formula; space group; case; method; remark; result; experiment
dhcp aluminum; -; -; WC; -; bulk modulus B 81 GPa; Al (face-centred cubic, Fm-3m): bulk modulus = 76.9 GPa (literature experiment)
PbSc2SrO6; No. 123; external pressure of 3 GPa; MACE-MPA-0 (machine-learned potential); -; atomic volume 14 Å3/atom; -
Mg5Zn2O7; C2/m; +1.5% uniaxial strain along [010]; DFT-PBEsol; -; static k value 14; -
ScBi2FeO6; R3; +1% biaxial strain in the (0001) plane; PET-OMat-S (machine-learned potential); -; "strain energy per atom 2.322 meV atom⁻¹; mean in-plane stress (negative in compression) 2.682 GPa"; -
ordered CdTe0.75Se0.25; No. 215; -; HSE06@PBE; -; calculated min. direct gap 1.417 eV; -
ZnSiPBi; No. 160; external pressure of 2 GPa; PBEsol+D3(BJ); -; calculated bandgap 0.0 eV; -
TaNb2VO8; No. 35; -; DFT (LDA); -; "DOS within ~0.4 eV of EF 0.554 states/eV per atom; spin polarisation near the Fermi level 25.04 %; largest local magnetic moment (spin contribution) 1.683 μ_B"; -
ordered Ge0.5Si0.5O2; No. 109; -; SevenNet-0+D3(BJ) (machine-learned potential); -; E_form -2.2 eV/atom; -
ordered Ge0.75Sn0.25; No. 187; -; DFT-PBE; -; atomic volume 27 Å3/atom; -
cubic Laves phase Pt2Ca; -; -; DFT-r2SCAN; without LO-TO splitting; ω_max(Γ) 222 cm-1; -
Mo3ReS4Te4; Pm; +2.4% biaxial strain in the (001) plane, other dimensions held; DFT (LDA); -; calculated bandgap 0.0 eV; -
Ge6Sn2Se7Te; Pm; -; DFT-PBEsol; -; average Ge-site bond length (6 nearest neighbors) 2.850 Å; -
NiCo; No. 227; -; r²SCAN+rVV10; doubtful: it includes the strain energy of another functional's geometry; E_form 0.0 eV/atom; -
Pb2ZrHfO6; Pmm2; +2% biaxial strain in the (001) plane, other dimensions held; DFT-r2SCAN; -; "strain energy per atom 11.38 meV atom⁻¹; mean in-plane stress (negative in compression) 6.401 GPa"; -
VNbC2; No. 123; -; DFT-PBEsol; -; atomic volume 10 Å3/atom; -
double perovskite cesium sodium yttrium chloride; -; at the lattice parameters of Cs2NaLaCl6; DFT-PBEsol; -; "G_VRH 8.33 GPa; E_Hill 20.68 GPa; C11 26.91 GPa; C12 6.58 GPa; C44 7.28 GPa"; -